First-principles data

monoclinic LaYLu2O6 (Pm), uniaxial [100] strain of +1%; DFT (PBE); hole eff. mass (directional harmonic avg.): 1.106 m0; energy difference ΔE with respect to the unstrained lattice: 0.440 meV per atom; uniaxial stress (+ tensile, − compressive): 1.156 GPa
TaNb3S7Te (Cm); vdW-DF-cx; average DOS within approximately ±0.4 eV of the Fermi level: 0.661 states/eV per atom
cubic Cr (Im-3m); DFT-LDA; calculated band gap E_g: 0.00 eV [measured: band gap = 0 eV (bcc, a metal, no gap)]
tetragonal KLaScTaO6 (P4mm); MACE-MPA-0 (machine-learned potential); volume per atom: 13.6 Å³/atom
tetragonal Ba3ZrSn2O9 (P4/mmm); rigid-ion Morse (force field); volume per atom: 14.3 Å³/atom
trigonal TiSnS4 (P3m1); DFT-LDA (remark: doubtful: the gap is so narrow that the bands may be inverted); electron effective mass m*: 0.73 m0
rhombohedral PtNiO2 (R-3m); WC (remark: not the ground state; doubtful); mean carrier speed at the Fermi energy: 3.722 10⁵ m/s
rhombohedral K2RuCl3Br3 (R3m), biaxially strained by +2% in the (0001) plane; DFT (PBE); lattice parameter a: 7.415 Å; unit cell dimension c: 17.40 Å; density: 3.159 g/cm³; mean nearest-neighbor separation: 2.668 Å; minimum first-shell coordination distance d_min of K: 3.511 Å; first-shell K bond distance (max.): 3.714 Å
tetragonal ZrHfO4 (P4/mmm); r2SCAN meta-GGA; hole eff. mass (directional harmonic avg.): 0.706 m0
hexagonal Mn6IrPt (P-6m2); DFT (PBE); volume per atom: 11.9 Å³/atom
cubic LiAg3Cl4 (P-43m), biaxially strained by -3% in the (001) plane; r2SCAN meta-GGA; energy difference ΔE with respect to the unstrained lattice: 1.322 meV per atom; mean in-plane normal stress in the tension-positive convention: -0.257 GPa
hexagonal BaCaV2O6 (P-6m2); optB88-vdW (remark: doubtful); average DOS within approximately ±0.2 eV of the Fermi level: 0.471 states/eV per atom; electron spin polarization in an energy window around E_F: 76.61 %
tetragonal HgMg2SeTe2 (I-4m2); PET-OMat-S (machine-learned potential) (remark: without LO-TO splitting); highest phonon wavenumber at q = 0 (without LO–TO splitting): 271 cm⁻¹
CuZn2Te3 (P3m1), at 2 GPa; DFT (PBE); volume per atom: 26.9 Å³/atom
rhombohedral In2NCl (R3m); PET-OMAD-S+D3(BJ) (machine-learned potential); volume per atom: 20.8 Å³/atom
cubic As (Pm-3m); DFT (PBE); average DOS within approximately ±0.2 eV of the Fermi level: 0.441 states/eV per atom
cubic CdHg3Te4 (P-43m); DFT (PBEsol); isotropic shear modulus μ (Hill approximation): 14.11 GPa; polycrystalline Young's modulus (Hill): 38.06 GPa; C11: 52.59 GPa; C12: 36.43 GPa; C44: 20.50 GPa; Hill-averaged Poisson ratio: 0.348
rhombohedral LiAuCl2 (R-3m), keeping the LiAgCl2 lattice; r2SCAN meta-GGA; electron effective mass m*: 0.38 m0
VSe2, two-dimensional (2D) nanosheet; DFT (PBE); conduction band minimum below the vacuum level: 5.35 eV
cementite (Fe3C) (Pnma); r2SCAN meta-GGA; net magnetization: 1.68 Bohr magnetons per atom [measured: saturation moment per atom = 1.2 μB (cementite, 291 K, average per Fe atom at 18 C)]
cubic NbN; PET-MAD-S 1.6 (machine-learned potential); bulk modulus B: 250 GPa [measured: bulk modulus = 348 GPa]
orthorhombic CsCdF2I (Pmmm), biaxially strained by +0.5% in the (001) plane; PBE+D3(BJ); hole eff. mass (directional harmonic avg.): 0.699 m0; energy difference ΔE with respect to the unstrained lattice: 0.263 meV per atom; mean in-plane normal stress in the tension-positive convention: 0.314 GPa
orthorhombic MgCoAu (Amm2), at a pressure of 10 GPa; r2SCAN meta-GGA; net magnetization: 0.57 Bohr magnetons per atom
orthorhombic ZrTiO4 (P21212), biaxially strained by -0.5% in the (010) plane; rigid-ion Morse (force field); volume per atom: 11.5 Å³/atom
GeS2 (P6222); r2SCAN+rVV10; volume per atom: 28.8 Å³/atom [measured: GeS2 (I-42d): volume = 22.88 Å³/atom (diffraction)]
rhombohedral Ti4NbN5 (R-3m), uniaxial [11-20] strain of +1.5%; DFT (PBE); average DOS within approximately ±0.2 eV of the Fermi level: 0.422 states/eV per atom; energy difference ΔE with respect to the unstrained lattice: 2.778 meV per atom; uniaxial stress (+ tensile, − compressive): 5.944 GPa
monoclinic Sn3GeO4 (C2/m); rev-vdW-DF2; electron effective mass m*: 0.40 m0
orthorhombic Fe2SeTe (Pmmn), uniaxial [001] strain of -2.4%; r2SCAN meta-GGA; calculated band gap E_g: 0.00 eV
trigonal Te (P3221), +1.6% uniaxial strain along [11-20], other dimensions held; PET-OMAD-S+D3(BJ) (machine-learned potential) (remark: doubtful: it relaxed to a cell whose proportions differ from the given one's by over 8%); lowest zone-centre optic mode frequency (negative when imaginary): 44.81 cm⁻¹
rhombohedral In3Al2P5 (R3m), +2.4% uniaxial deformation along [0001], cell otherwise fixed; DFT-LDA; calculated minimum vertical band gap: 0.808 eV [measured: In3Al2P5 (alloy, P63mc): band gap = 2.23 eV (nanostructure, 300 K, photoluminescence)]
tetragonal BaTiO3 (P4mm), keeping the PbTiO3 lattice; DFT (PBE); mean nearest-neighbor separation: 2.046 Å; mean bond length between the Ba site and its 4 nearest neighbours: 2.739 Å
trigonal Al3B3N4As2 (P3m1); PBE+D3(BJ); mean nearest-neighbor separation: 1.857 Å; lattice parameter a: 2.909 Å; mean bond length between the As site and its 3 nearest neighbours: 2.345 Å